1. AlSb (F-43m): PBEsol birefringence (ne − no) 0.000
2. orthorhombic Al3As3BSb (No. 46): SevenNet-0 (machine-learned potential) (remark: without LO-TO splitting) highest-frequency Γ mode without LO–TO splitting 569 1/cm
3. B1 yttrium monosulfide: RPBE elastic tensor component C44 21.94 GPa, ν (Hill average) 0.297, polycrystalline P-wave velocity 5.532 km/s, polycrystalline transverse sound velocity 2.971 km/s, Debye temperature (elastic) 354.5 K [measured: C44 30 GPa, Poisson's ratio 0.284 (NaCl type, polycrystal), longitudinal speed of sound 5.79 km/s (from the elastic constants, on a single crystal), transverse speed of sound 3181 m/s (NaCl type, polycrystal), Debye temperature 370 K (from elastic constants, calculated from measured sound velocities, sound velocity)]
4. monoclinic Pb5S2Se3 (No. 12): MACE-MPA-0 (machine-learned potential) mean atomic volume 29.0 A^3/atom
5. hexagonal As4Co6Sc (No. 187): PBE largest on-site spin moment 0.290 μB
6. rhombohedral AlBiO3, +1% biaxial strain parallel to (0001): PBE0@PBE theoretical E_gap 4.86 eV
7. hexagonal CdNaP (No. 186): HSE06@PBE theoretical direct gap Eg,dir 0.786 eV
8. 19H-silicon carbide: WC mean atomic volume 10.4 A^3/atom [measured: volume 10.34 Å³/atom (diffraction)]